Benchmark for CaAlSiH (P3m1)

Lattice constant c
- calculated, rVV10: 4.758 Å
- calculated, DFT (PBEsol): 4.547 Å
- calculated, HSE06 hybrid DFT: 4.726 Å
- expt.: 4.761 Å (powder)

Lattice constant a
- calculated, HSE06 hybrid DFT: 4.126 Å
- calculated, rVV10: 4.134 Å
- calculated, DFT (PBEsol): 4.121 Å
- expt.: 4.133 Å (powder)